Simulation summary

bcc Fe | DFT-PBE | N(E) within ~0.4 eV of E$_{F}$: 0.927 states/eV per atom | spin polarisation near the Fermi level: 29.55 % | largest on-site spin moment: 2.255 Bohr magnetons; vs expt.: ordered moment 2.2 μB (for Fe, neutron scattering)
ordered GaTe$_{0.5}$Se$_{0.5}$ (P6$_{3}$mc), sheet, number of layers: 2 | PBE+D3(BJ) (remark: doubtful) | ionization energy: 5.50 eV
CoPW(001) (Pnma), film 10.1 angstroms in thickness | PET-OMat-S (machine-learned potential) | E$_{surf}$: 2.32 J/m²
CMoNNb (P3m1) | DFT-PBE | N(E) within ~0.4 eV of E$_{F}$: 0.353 states/eV per atom
CoNiSi$_{4}$, (11-20) film, thickness ≈ 9 Å, indexed as {110} in the underlying cubic cell, Pt substituted for the outermost Co | DFT-PBE | work function φ: 4.85 eV
NbS$_{2}$ (P6$_{3}$/mmc), substitutional Ta impurity at the Nb site, 1 out of 8 | DFT-PBE (remark: doubtful: it includes the strain energy of another functional's geometry) | substitution energy E$_{sub}$: -0.14 eV
AsGa$_{2}$In$_{2}$N$_{3}$ (Fmm2) | SevenNet-0 (machine-learned potential) | G$_{VRH}$: 29.70 GPa | E$_{Hill}$: 79.80 GPa | maximum zone-centre vibrational frequency of the computational cell: 415.3 cm-1 | energy relative to the composition-weighted average of InGaN$_{2}$ and InGaAs$_{2}$ in their P-4m2 forms: 196.5 meV/atom
NaNbO3 (R3c), (11-20) surface, 5.5 Å film | DFT (LDA) | computed band gap: 3.24 eV; vs expt.: bulk NaNbO3 (Pbcm): band gap 3.26 eV